DFT results

Compound  Space group  System  expt.  Theory  Remark  Result
intermetallic TiTa₇  P4/mmm  -  -  MACE-MPA-0 (machine-learned potential)  -  volume 18 Å³/atom
MgCdHg₄S₆ (magnesium cadmium mercury sulfide)  Cm  -  -  DFT-HSE06  -  shortest distance from S to its first shell of neighbours 2.456 Å; longest distance from S to its first shell of neighbours 2.576 Å
intermetallic Hf₄Mn₂Fe₃Co₃  C2/m  -  -  DFT-PBEsol  -  volume 13 Å³/atom
intermetallic Rh₃PtCu₄  P2/m  -  -  MACE-MPA-0 (machine-learned potential)  -  volume 13 Å³/atom
intermetallic Y₂Zn₂In  P4/mbm  -  -  r2SCAN-L  doubtful  density of states within about 0.2 eV of the Fermi level 0.668 states/eV per atom
Hf2B3C  Imm2  -  -  DFT-PBEsol  -  volume 9 Å³/atom
GaAl6P2As5  Imm2  -  -  DFT-PBEsol  -  hole mass (harmonic mean over directions) 0.265 m_e
intermetallic Ni₃Pb  Pm3̄m  -  -  mBEEF  -  density of states within about 0.4 eV of the Fermi level 0.808 states/eV per atom
intermetallic MnFe₂Al₄  R3̄m  -  -  HISS  -  density of states within about 0.2 eV of the Fermi level 0.190 states/eV per atom; spin polarisation near the Fermi level -2.71 %; largest spin moment on one atom 3.737 μB
BeZn₅S₄Te₂  R3  -  -  r2SCAN0  -  onset of strong absorption (10 per μm) 4.842 eV; reflectance at 589 nm 17.03 %; refractive index at 589 nm 2.405; extinction coefficient at 589 nm 0.000; refractive index at 193 nm 3.421; extinction coefficient at 193 nm 1.492
intermetallic VMnFeGa  F4̄3m  +1.2% [111] uniaxial strain  -  PET-OMat-S (machine-learned potential)  -  energy relative to the unstrained cell 1.485 meV/atom; uniaxial stress, positive in tension 3.313 GPa
1T-NbSe₂  -  -2.4% [112̄0] uniaxial strain  unstrained NbSe2 (P63/mmc): band gap = 0 eV (a metal, no gap)  rVV10  -  theoretical band gap 0.0 eV
LuTi₃N₄ (lutetium titanium nitride)  P6₃/mmc  -  -  MACE-MPA-0 (machine-learned potential)  -  shear modulus (Hill average) 164.6 GPa; Young's modulus (Hill average) 405.5 GPa; elastic constant C11 454.0 GPa; elastic constant C12 144.0 GPa; elastic constant C13 141.1 GPa; elastic constant C33 508.1 GPa
TaAlSi (tantalum aluminum silicide)  P2₁/m  under biaxial strain of -0.75% in the (010) plane  -  DFT-r2SCAN  -  longest distance from Al to its first shell of neighbours 3.119 Å; strain normal to the (010) plane 0.806 %
intermetallic Rh₃Ni₃Ru₂Al₈  P4/mmm  under biaxial strain of -0.5% in the (001) plane  -  DFT-PBEsol  -  density of states within about 0.4 eV of the Fermi level 0.348 states/eV per atom; energy relative to the unstrained cell 0.560 meV/atom; mean in-plane stress, positive in tension -1.625 GPa
intermetallic MnFe₃PdNi₃  Imm2  -  -  DFT-PBEsol  -  density of states within about 0.2 eV of the Fermi level 0.906 states/eV per atom; spin polarisation near the Fermi level -26.77 %; largest spin moment on one atom 2.940 μB